First-principles data

YSc2In2N5 in Imm2, +0.8% biaxial strain in the (001) plane
functional: PBE
volume: 13.1 Å³/atom

ordered Si0.5Ge0.25Sn0.25 in #156, uniaxial strain ε = +0.5% along [0001]
functional: GFN1-xTB (tight binding)
energy relative to the unstrained cell: 0.234 meV/atom
uniaxial stress, positive in tension: 0.566 GPa

FeLiO2 in #186, under biaxial strain of +1.5% in the (0001) plane
functional: r2SCAN
remark: not the ground state
net moment: 1.25 μB/atom

GeSi2C2 in R3m
functional: LDA
density of states within about 0.2 eV of the Fermi level: 0.194 states/eV per atom

N3TaVW in #38, uniaxial strain ε = -2.4% along [001]
functional: TPSS
density of states within about 0.2 eV of the Fermi level: 0.407 states/eV per atom

rutile TiO2 in P42/mnm, +1.5% biaxial strain in the (001) plane
functional: Buckingham (force field)
remark: without LO-TO splitting
top optical phonon: 827 cm-1
measured: unstrained TiO2 (rutile, P42/mnm): highest zone-centre phonon 826 cm⁻¹ (B2g, highest Raman-active mode)

HfO5W in #6, +3% (100) biaxial strain, out-of-plane dimension fixed
functional: PBE
mean distance to the nearest neighbour: 1.931 Å
shortest distance from W to its first shell of neighbours: 1.814 Å
longest distance from W to its first shell of neighbours: 2.098 Å

FeO6Pb2Ta in #123, +1.8% shear deformation between [110] and [001]
functional: PBE+U
remark: not the ground state
largest spin moment on one atom: 4.179 μB
measured: unstrained FeO6Pb2Ta (alloy, R3m): ordered moment 3.08 μB (for Fe, 10 K, neutron powder diffraction)

S4Se2Zr3 in #2, under biaxial strain of +0.5% in the (001) plane
functional: r2SCAN+D3(BJ)
hole mass (harmonic mean over directions): 0.732 m_e
energy relative to the unstrained cell: 0.517 meV/atom
mean in-plane stress, positive in tension: 0.759 GPa

Hf2V3Ru in P63/mmc
functional: PBE
volume: 16.3 Å³/atom

Fe8Hf3Nb in #156
functional: PET-OMat-S (machine-learned potential)
shear modulus (Hill average): 63.18 GPa
Young's modulus (Hill average): 159.4 GPa
elastic constant C11: 189.9 GPa
elastic constant C12: 56.86 GPa
elastic constant C13: 71.36 GPa
elastic constant C33: 232.2 GPa

Ga3P2Sb in #119
functional: PBEsol
elastic Debye temperature: 348.1 K

ordered Al0.5Ga1.5O3 in #146, under biaxial strain of -2% in the (0001) plane
functional: PBE+D3
mean electron mass: 0.28 m_e

Be3HgS2Te2 in #156
functional: PBEsol
hole mass (harmonic mean over directions): 0.386 m_e

S2Se2VW in #156, under biaxial strain of +1% in the (0001) plane
functional: LDA
density of states within about 0.2 eV of the Fermi level: 0.466 states/eV per atom
spin polarisation near the Fermi level: -21.29 %
largest spin moment on one atom: 0.436 μB

Ba2S6TiZr in #164
functional: PBEsol
volume: 23.3 Å³/atom

RhRu in #10, under biaxial strain of +1.5% in the (010) plane
functional: PET-OMAD-S (machine-learned potential)
volume: 13.6 Å³/atom

Al2C2Ti3Y3 in #99, +4.5% (100) biaxial strain, out-of-plane dimension fixed
functional: r2SCAN
density of states within about 0.2 eV of the Fermi level: 0.784 states/eV per atom

B4C4MgPb in #10
functional: SevenNet-0 (machine-learned potential)
lowest optical phonon at the zone centre (negative if imaginary): 16.77 cm⁻¹

CdI2-type HfS2, uniaxially strained by +2% along [1-100], zero transverse strain
functional: PBE+D3(BJ)
remark: without LO-TO splitting
top optical phonon: 327 cm-1
measured: unstrained HfS2 (1T, P-3m1): highest zone-centre phonon 340.2 cm⁻¹ (300 K, Raman scattering)

ordered Sn0.25Ge0.75Se in #6
functional: PBE
mean electron mass: 0.22 m_e

CdSSeZn in #25, under biaxial strain of -1.6% in the (001) plane
functional: HSE06@PBE
computed smallest direct gap: 1.742 eV
measured: Cd0.5Zn0.5S0.5Se0.5 (wurtzite, P63mc): band gap 2.45 eV (film, 300 K, optical transmission)

Li2CdZnF6 in R3, -1.5% biaxial strain in the (11-20) plane, other dimensions held
functional: vdW-DF2
energy relative to the unstrained cell: 2.136 meV/atom
mean in-plane stress, positive in tension: -2.193 GPa

Hf4ZrN5 in R-3m, +1% biaxial strain in the (010) plane
functional: PBEsol
lattice constant c: 39.41 Å
density: 12.56 g/cm³
mean distance to the nearest neighbour: 2.244 Å
shortest distance from Hf to its first shell of neighbours: 2.223 Å
longest distance from Hf to its first shell of neighbours: 2.276 Å
strain normal to the (010) plane: -0.662 %